DFT results

We ran PW91 on the (11-20) surface of CdZn in P-6m2 (10.2 Å film) and found that its work function is 4.02 eV.
When the (11-20) surface of Au3AgIn in P3m1 (6.9 Å film) is calculated with PBE+D3(BJ), the work function is 4.57 eV.
When the (001) surface of beta-FeP4 in C2/c (19.2 Å film) is calculated with PBEsol (remark: doubtful), the work function is 5.17 eV.
We ran r²SCAN on an ultrathin sheet of MgSiTe₃ in R3m (3 layers) (remark: doubtful) and found that its work function is 5.87 eV.
We ran PBE on a (010) slab of GePt₂Si (about 12 Å thick (on the ordered crystal's own axes)) and found that its work function is 4.62 eV.
We ran PBE on the (11-20) face of AgIn₃Ni in P3m1 (7.0 Å film) and found that its work function is 4.17 eV.
We ran LDA on the (10-10) surface of alpha-Ta2C in P-3m1 (13.4 Å film) and found that its work function is 3.92 eV.
When an ultrathin sheet of carbon in R-3m (2 layers) is calculated with LDA, the work function is 4.61 eV. In experiments on C (graphene, P63/mmc), the work function is 4.6 eV (monolayer).
When the (1 0 0) face of Ge₂NiPt in Pmn2₁ (7.2 Å film) is calculated with PBE, the work function is 4.69 eV.
We ran optB88-vdW on the (101) surface of InTe in I4/mcm (10.7 Å film) and found that its work function is 4.53 eV.
We ran PBE on the (0 1 0) face of CGe₂Si₂Sn in Imm2 (7.7 Å film) and found that its work function is 4.90 eV.
When the (1 1 0) face of tetragonal molybdenum monoboride (5.5 Å film) is calculated with PBEsol, the work function is 4.82 eV.
We ran vdW-DF-cx on a (001) slab of Co₃Fe (about 8 Å thick ({111} on the underlying cubic axes), with Al for the outermost Fe) and found that its work function is 4.59 eV.
When the (10-10) face of CrFeTe₂ in P-3m1 (10.4 Å film) is calculated with PBEsol, the work function is 4.61 eV.
When the (1 1 0) face of IrLaP in I4₁md (8.7 Å film) is calculated with r2SCAN+D3(BJ)-ATM, the work function is 3.38 eV.
When the (0 1 0) face of Pt₂SSe₂Te in Cm (7.6 Å film) is calculated with PBE, the work function is 5.00 eV.
When the (11-20) face of Cu₂La in P6/mmm (6.4 Å film) is calculated with PBE+D4, the work function is 3.31 eV.
We ran PBEsol on the (1 0 0) face of TiW in Cmmm (6.3 Å film) and found that its work function is 3.87 eV.
When the (1 0 0) face of Ag₂Si₂Sr in I4/mmm (8.8 Å film) is calculated with PBE, the work function is 3.81 eV.
We ran LDA on the (0 1 0) face of CN₂NbZr₂ in Imm2 (6.8 Å film) and found that its work function is 3.17 eV.
When the (11-20) face of CMoTi in P3m1 (6.0 Å film) is calculated with LDA, the work function is 3.83 eV.
When the (101) surface of L10 FePt in P4/mmm (8.7 Å film) is calculated with PBEsol, the work function is 5.14 eV.
When a (0001) slab of Mo₅W₂ (about 13 Å thick ({111} on the underlying cubic axes), with Ta for the outermost Mo) is calculated with PBE, the work function is 3.62 eV.
We ran r²SCAN on the (1 1 0) face of cubic lutetium dihydride (7.0 Å film) and found that its work function is 1.73 eV.
We ran BLYP on the (0 1 0) face of FeNiPd in Imm2 (3.5 Å film) and found that its work function is 4.07 eV.
We ran RPBE on the (010) surface of ZrTiNiSi3 in Amm2 (3.7 Å film) and found that its work function is 3.80 eV.
We ran PBEsol on the (0 1 0) face of HfMoP₂ in Imm2 (6.8 Å film) and found that its work function is 4.74 eV.
When the (1 1 0) face of C₂NbV in P4/mmm (8.7 Å film) is calculated with PBEsol, the work function is 3.95 eV.
When S substituting for Cl in a sheet of YCl (5.56% S) is calculated with r²SCAN (remark: doubtful), the work function is 4.32 eV.
When the (1 1 0) face of CuSn₄ in Ccce (5.7 Å film) is calculated with PBEsol, the work function is 4.24 eV.
We ran PBE on the (0 1 0) face of Au₂GeNa₂Pb in Cm (6.9 Å film) and found that its work function is 3.74 eV.
We ran LDA on the (1 0 0) face of Ge₂NiTi in Pmn2₁ (3.9 Å film) and found that its work function is 4.74 eV.